First-principles data

GGA-PBE run on VSeTe, nanosheet, +2% uniaxial strain along a shortest lattice vector finished: in-plane transverse strain = -0.668 %
PBE+D3(BJ) run on monoclinic TiPtS₂Se₂ (P2/m) finished: average Ti-site bond length (6 nearest neighbors) = 2.476 Å
GGA-PBEsol run on CsLiMn3O6 (C2) (remark: doubtful) finished: harmonic mean of the directional hole effective masses = 5.958 m_0
HSE run on MnSiN2 (Pna21), no spin finished: computed band gap = 0.0 eV [experiment: MnSiN2 (Pna21): band gap = 3.5 eV (powder, diffuse reflectance)]
rSCAN run on trigonal HfZrSe₂Te₂ (P3̄m1), +3% biaxial strain in the (0001) plane finished: DOS within ~0.2 eV of E_F = 0.190 states/eV per atom
GGA-PBEsol run on monoclinic Nb₂Se₅ (P2/m) finished: atomic volume = 27 A^3/atom
HSEsol run on CdCl2-type nickel chloride, -3% biaxial strain in the (0001) plane finished: net magnetic moment μ = 0.7 μ_B/atom
PET-OMAD-S (machine-learned potential) run on trigonal TiVMoN₃ (P3m1) finished: ΔE_f = -1.2 eV/atom
SevenNet-0 (machine-learned potential) run on rhombohedral GaZnInO₄ (R3m) finished: ΔE_f = -1.7 eV/atom
r²SCAN+D3(BJ)-ATM run on orthorhombic MgZnHgTe₃ (C222) finished: harmonic mean of the directional hole effective masses = 0.258 m_0
GGA-PBEsol run on tetragonal HfNb₂N₃ (P4/mmm) finished: DOS within ~0.4 eV of E_F = 0.435 states/eV per atom
GGA-PBEsol run on trigonal TiNb₃Al₂C₂ (P3m1), +2.4% biaxial strain in the (0001) plane, other dimensions held finished: average nearest-neighbor distance = 2.351 Å, smallest first-neighbour distance of niobium = 2.179 Å, longest Nb bond length in the first coordination shell = 2.200 Å
DFT-LDA run on zinc-blende GaP (F-43m), +2% uniaxial strain along [110] finished: harmonic mean of the directional hole effective masses = 0.205 m_0, strain energy = 3.413 meV per atom, uniaxial stress (tension positive) = 2.718 GPa [experiment: unstrained GaP (F-43m): hole mass = 0.5 m_e (mean value)]
GGA-PBE run on orthorhombic HfSi₂O₆ (C222) finished: computed band gap = 5.2 eV
RPBE run on zinc-blende zirconium carbide (F4̄3m) finished: atomic volume = 17 A^3/atom [experiment: ZrC (Fm-3m): volume = 12.98 Å³/atom (298 K, diffraction)]
PET-OMAD-S (machine-learned potential) run on hexagonal AgAl₃ (P6₃/mmc) finished: ΔE_f = 0.2 eV/atom
r²SCAN run on tetragonal Pb₃Si₂C (I4̄m2) finished: DOS within ~0.2 eV of E_F = 0.191 states/eV per atom
GGA-PBEsol run on Mn3Fe3GaGe (P4mm), +2.25% biaxial strain in the (001) plane, other dimensions held finished: DOS within ~0.2 eV of E_F = 0.861 states/eV per atom, spin polarization ratio near the Fermi energy = 14.14 %, maximum spin magnetic moment on a single atom = 2.211 μ_B
GGA-PBEsol run on IrAl (Pm-3m), on the lattice of NiAl finished: average nearest-neighbor distance = 2.479 Å, average Ir-site bond length (8 nearest neighbors) = 2.479 Å
WC run on tetragonal FeNi₃CuAl₃ (P4mm) finished: computed band gap = 0.0 eV
r²SCAN run on Fe7Si4 (P-6m2) finished: net magnetic moment μ = 1.4 μ_B/atom
DFT-LDA run on trigonal HfSi₃C₄ (P3m1) finished: harmonic mean of the directional hole effective masses = 0.351 m_0
GGA-PBEsol run on AlCo3 (P-6m2), at 20 GPa finished: unit-cell parameter a = 2.492 Å, c lattice constant = 7.567 Å, density ρ = 8.317 g/cc, average nearest-neighbor distance = 2.366 Å, average Al-site bond length (12 nearest neighbors) = 2.445 Å
DFT-LDA run on trigonal Ga₃SbAs₂ (P3m1) finished: atomic volume = 24 A^3/atom
GGA-PBE run on trigonal Au₃CuSn₄ (P3̄m1) finished: lowest zone-centre optic mode frequency (negative when imaginary) = 38.22 1/cm
r²SCAN run on monoclinic NbMo₅N₆ (C2/m), -1.5% uniaxial strain along [001] finished: unit-cell parameter a = 12.44 Å, b lattice parameter = 2.880 Å, c lattice constant = 7.449 Å, density ρ = 9.033 g/cc, average nearest-neighbor distance = 2.153 Å, smallest first-neighbour distance of molybdenum = 2.132 Å
PET-MAD-S 1.6 (machine-learned potential) run on monoclinic Al₄PAs₃ (Cm) finished: incompressibility = 70 GPa
PBEsol+D3(BJ) run on trigonal GaBPSb (P3m1), +1.6% biaxial strain in the (10-10) plane finished: strain energy = 6.551 meV per atom, ⟨σ_∥⟩ (tension positive) = 3.562 GPa
GGA-PBEsol run on In3Ag5O4 (C2/m), at 12 GPa finished: DOS within ~0.4 eV of E_F = 0.316 states/eV per atom
PET-OMAD-S (machine-learned potential) run on orthorhombic In₂AlAs₂Sb (Imm2), +1.2% uniaxial strain along [001] finished: atomic volume = 28 A^3/atom
GFN1-xTB (tight binding) run on In2GaN3 (P3m1), +4.5% shear strain between [1-100] and [0001] finished: strain energy = 2.787 meV per atom, τ_shear = 1.255 GPa
GGA-PBEsol run on Ca2Cu (Pnma), +1.2% uniaxial strain along [100] finished: longest Ca bond length in the first coordination shell = 3.353 Å